PBEsol run on AgFeY₃, (010)-oriented slab, roughly 8 angstroms thick, using the ordered phase's crystallographic axes, outermost silver atoms replaced by gold finished: magnetic moment per atom = 0.04 Bohr magnetons per atom
HSE06 run on AlCo₂Si₂ [P3̄m1, #164], copper atom occupying an aluminum lattice site, 1 out of 6 (remark: doubtful: it includes the strain energy of another functional's geometry) finished: substitutional energy = 1.74 eV
PBEsol run on CuPd₅Re₂ [I4/mmm, #139] finished: near-Fermi-level density of states (DOS, window half-width ≈ 0.4 eV) = 1.423 states/eV per atom, degree of spin polarisation around E_F = -2.42 %, largest on-site spin moment = 0.553 μB
PBEsol run on CaIrO3-type magnesium metagermanate, (110) face, film 10.8 angstroms in thickness finished: calculated min. direct gap = 2.015 eV [experimental value: bulk MgGeO3 (Pbca): optical gap 5.68 eV (polycrystal, 295 K, diffuse reflectance)]
PBEsol run on Mo₁₄WTa [P4/mmm, #123], neutral tantalum-on-molybdenum antisite (site 2 of 5), 32 atoms per supercell finished: near-Fermi-level density of states (DOS, window half-width ≈ 0.4 eV) = 0.556 states/eV per atom
r2SCAN run on PdPt₃Ca₂Si₄ [C222, #21], neutral platinum vacancy defect (5-fold site), 30 atoms per supercell finished: mean radial shift ⟨Δr⟩ of the defect's first neighbours (negative if inward) = -0.161 angstrom, maximum host-atom displacement = 0.262 angstrom
LDA run on nickel monosilicide (NiSi) [Pmmn, #59], (100) face, film 5.9 angstroms in thickness finished: WF = 4.95 eV [experimental value: NiSi (Pnma): work function 4.82 eV]
LDA run on ZnRhY₆ [C2/m, #12], neutral zinc vacancy defect, 32-atom host supercell, chemical potentials taken from the elemental phases (remark: doubtful: it includes the strain energy of another functional's geometry) finished: formation energy = 0.88 eV
PBEsol run on Hf4MoPd [P4/mmm], (110) surface, 9.4 Å film finished: surface energy σ = 1.95 J m-2
r2SCAN run on Ti4In2CO [P-3m1], B substituting for C, 1 in 4 finished: a-axis length = 3.154 angstrom, lattice parameter c = 13.86 angstrom, average bond length at the dopant site (6 nearest neighbors) = 2.173 angstrom, relative variation of the volume per atom = 1.601 %
PET-OMat-S (machine-learned potential) run on L12 Pd₃Ti, silicon atom occupying a palladium lattice site, 1 out of 24 finished: substitutional energy = 0.89 eV
r2SCAN run on Tl₂MgSiTe₄ [I4̄2m, #121] finished: direction-averaged hole mass m_h (harmonic mean) = 0.547 m0, isotropic shear modulus μ (Hill approximation) = 11.64 GPa, polycrystalline Young's modulus (Hill) = 30.02 GPa, single-crystal elastic constant C11 = 34.39 GPa, single-crystal elastic constant C12 = 16.93 GPa, single-crystal elastic constant C13 = 14.50 GPa